Simulation summary

[DFT (PBEsol)] B3P2Sb (Imm2, no. 44) (remark: doubtful): static relative permittivity = 11
[DFT (r2SCAN)] ordered W0.75Mo0.25Ta2 (Immm, no. 71): ΔHf = -0.1 eV per atom
[hybrid DFT (HSE06)] C38-type MnAlGe, -1% biaxial strain in the (110) plane (remark: doubtful): volume per atom = 16 Å3/atom [expt.: unstrained MnAlGe (P4/nmm): volume = 15.15 Å³/atom (diffraction)]
[HSE06+D3] O1-NiO2, +2.4% shear strain between [1-100] and [0001] (remark: without LO-TO splitting): highest phonon wavenumber at q = 0 (without LO–TO splitting) = 711 cm-1
[DFT (PBEsol)] Na3PSe3S (R3m, no. 160): average electron effective mass = 0.55 mₑ
[DFT (PBEsol)] HgSnS (P3m1, no. 156): ΔHf = -0.2 eV per atom
[r2SCAN+rVV10] cubic perovskite SrFeO3 (Pm-3m), +4.5% uniaxial strain along [001], other dimensions held: density of states within about 0.2 eV of the Fermi energy = 0.148 states/eV per atom, spin polarisation of the electronic states near the Fermi level = 36.50 %, largest local spin magnetic moment μ_spin = 3.424 μ_B, strain energy = 16.06 meV per atom, uniaxial stress (tension positive) = 10.20 GPa [expt.: unstrained SrFeO3 (cubic perovskite, Pm-3m): ordered moment = 2.7 μB (for Fe, spiral order, near-stoichiometric oxygen)]
[optB88-vdW] AuInSe2 (R-3m): calculated energy gap = 0.0 eV
[DFT (r2SCAN)] SnSi6C2Ge5 (R3m): volume per atom = 19 Å3/atom
[MACE-MPA-0 (machine-learned potential)] TiMnRhGe (F-43m, no. 216), +1.6% biaxial strain in the (001) plane: volume per atom = 14 Å3/atom
[LAK] K2CdBr3Cl (Cm, no. 8) (remark: doubtful: it includes the strain energy of another functional's geometry): ΔHf = -1.8 eV per atom
[PET-OMAD-S (machine-learned potential)] Ru3Al5 (I4mm, no. 107): volume per atom = 14 Å3/atom
[hybrid DFT (HSE06)] delta-WN, +1% biaxial strain in the (10-10) plane (remark: without LO-TO splitting): highest phonon wavenumber at q = 0 (without LO–TO splitting) = 479 cm-1
[hybrid DFT (HSE06)] ordered W0.6Mo0.4C (P-6m2, no. 187): ΔHf = -0.2 eV per atom
[rev-vdW-DF2] BaIn2TeSe3 (C2, no. 5) (remark: doubtful): directional harmonic mean hole mass ⟨1/mh*⟩⁻¹ = 0.904 mₑ
[WC] Hg3ZnSeSTe2 (Amm2, no. 38): excess enthalpy over a mechanical mixture of Amm2 Hg3ZnSe2Te2 and Amm2 Hg3ZnS2Te2 = -3.567 meV per atom